First-principles data

With r2SCAN+rVV10, we obtain for K2V4O11 (space group C2/m) a net magnetic moment of 0.0 μB per atom.

Calculations on LiGaMo2O8 (space group P-1) with PBEsol yield a formation energy of -2.0 eV per atom.

With PBE, we obtain for ZnTe (space group P6422) a net magnetic moment of 0.0 μB per atom.

Calculations on PrMn2Sb3O12 (space group P3) with r2SCAN+U yield a volume of 13 Å³ per atom.

Calculations on KBaPtF7 (space group P1) with r2SCAN yield a volume of 17 Å³ per atom.

Calculations on ordered K0.75Na0.25NO3 (space group R3) with r2SCANh yield a formation energy of -1.0 eV per atom.

With HSE06, we obtain for Ca2LaF7 (space group I4/mmm) a calculated band gap of 8.1 eV.

With r2SCAN, we obtain for BaGa(BO3)F2 (space group P63/m) a volume of 12 Å³ per atom. Experimentally, it has a volume of 12.54 Å³/atom (diffraction).

With r2SCAN, we obtain for RaRu2O6 (space group P-31m) a net magnetic moment of 0.7 μB per atom.

With r2SCAN, we obtain for AgMnSi2O6 (space group C2/c) a net magnetic moment of 0.4 μB per atom.

With r2SCAN+U, we obtain for Ca2Mn2O5 (space group Pbam) a density of 4.35 g/cm³.

With r2SCAN+rVV10, we obtain for RbMn2Zn2As3 (space group P-4m2) a volume of 22 Å³ per atom.